Simulation summary

crystal; space group; case; theory; result; measured
trigonal GeBi₄Te₇; P3̄m1, #164; -; rVV10; "calculated maximum gap around the Fermi energy 0.376 eV; calculated electronic gap between occupied and empty levels 0.376 eV"; band gap 0.21 eV (powder, temperature dependence of resistivity in the intrinsic region)
1T-PtS2; P-3m1; -; DD-RSH-CAM; "calculated maximum gap around the Fermi energy 0.967 eV; calculated electronic gap between occupied and empty levels 0.967 eV"; band gap 0.95 eV
orthorhombic Sn₂GeSiO₈; Imm2, #44; neutral fluorine at an interstitial site, 36-atom host supercell; DD-RSH-CAM; "calculated maximum gap around the Fermi energy 5.626 eV; calculated electronic gap between occupied and empty levels 5.626 eV; net spin magnetisation per cell 1 μB; largest atomic spin magnetic moment 0.652 μB"; -
tetragonal Ge₅Si₃; P4̄m2, #115; -; OFR2; "calculated maximum gap around the Fermi energy 0.531 eV; calculated electronic gap between occupied and empty levels 0.531 eV"; -